DFT-r2SCAN predicts that the (101) surface of LaAu [Pnma] has a γ_surf of 0.92 J/m2.
DFT-r2SCAN predicts that CrMgO4 [Cmcm] has a bulk modulus B0 of 72 GPa.
diffusion Monte Carlo on cohesion (with LDA's fixed nodes) gives CaNaBr3 [R-3] a diffusion Monte Carlo cohesive energy of 3.59 eV/atom.
DFT-HSE06 predicts that Hf5K4O12 [P-3m1] has a calculated electronic band gap of 4.73 eV.
DFT-HSE06 gives orthorhombic perovskite VScO3 a bulk modulus K at the HSE06 level of 206 GPa, a shear modulus calculated with the HSE06 hybrid functional of 78 GPa and a Young's modulus calculated with HSE06 of 207 GPa.
DFT-r2SCAN gives cubic BiLi3 a shear modulus of elasticity of 23.7 GPa and an E-modulus of 56.1 GPa.
DFT-r2SCAN gives HfOsGe [P-62m] a density of 15.02 g/cm3, a ΔE vs. competing phases of 27 meV/atom, a cohesive energy (E_coh) of 6.77 eV/atom and a Fermi-level density of states of 0.39 per eV per atom.
PBEsol+DMFT at 600 K with a fixed double counting, paramagnetic gives ZrMn2 [P63/mmc] a DMFT-calculated electronic gap of the paramagnet of 0.0 eV, a DMFT mass enhancement of 3.49, a γ per formula unit (DMFT) of 50.5 mJ/(mol K²), a largest equal-time local moment along one axis in DMFT of 2.83 μ_B and a local magnetic moment at long times in dynamical mean-field theory of 2.01 μ_B.
DFT-r2SCAN gives rock-salt LaSb [Fm-3m] a bulk modulus B0 of 55 GPa. Experiment gives LaSb (Fm-3m) a bulk modulus of 71.5 GPa (powder, high-pressure X-ray diffraction).
r²SCAN+U gives CoAgF6 [P-1] a density of 4.74 g/cm3.
spin-polarised G0W0@HSE06 gives MnSrF5 [C2/c] an energy of the lowest unoccupied d state relative to the CBM (G0W0 on HSE06) of 0.00 eV.
DFT-r2SCAN predicts that the (210) surface of K6SrBr8 [Fm-3m] has a γ_surf of 0.22 J/m2.
r²SCAN+U gives Li4Ni3Mn3W2O16 [Cm] a shear modulus of elasticity of 70 GPa and an E-modulus of 177 GPa.
DFT-HSE06 gives Sn3Ti2O10 [P2_1] a formation enthalpy of -2.27 eV/atom.
DFT-r2SCAN predicts that Fe9Co7 [Pm-3m] has a density of 8.30 g/cm3, a ΔE vs. competing phases of -5 meV/atom, a cohesive energy (E_coh) of 4.90 eV/atom and a Fermi-level density of states of 0.21 per eV per atom.
r²SCAN+rVV10 predicts that the (101) surface of Al2GeTe [I-42d] (remark: may be polar) has a γ_surf of 0.90 J/m2.
diffusion Monte Carlo on cohesion (with LDA's fixed nodes, against r²SCAN) gives Ba3Y2O6 [I4/mmm] a ΔE_coh (DMC − DFT) of 0.02 eV/atom.
r²SCAN+rVV10 gives BaBi2W2Mo2O16 [C2/c] (no spin) a bulk modulus B0 of 54 GPa.
DFT-r2SCAN predicts that Ga2Cd3Te6 [C2] has a net magnetization of 0.00 Bohr magnetons per atom.
DFT-r2SCAN gives the CuNaO2(10-1) surface [C2/m] a γ_surf of 0.34 J/m2.
DFT-r2SCAN predicts that TiHf4C5 [R-3m] has a mean atomic volume of 12.0 Å^3/atom.
DFT-r2SCAN predicts that the GaNiLa(101) surface [Pnma] (spin-restricted) has a γ_surf of 0.86 J/m2.
r²SCAN+rVV10 predicts that LiZn2InSe4 [I-42m] has a formation enthalpy of -0.92 eV/atom.
DFT-r2SCAN predicts that AlCu4Y [Cmmm] has a bulk modulus B0 of 118 GPa.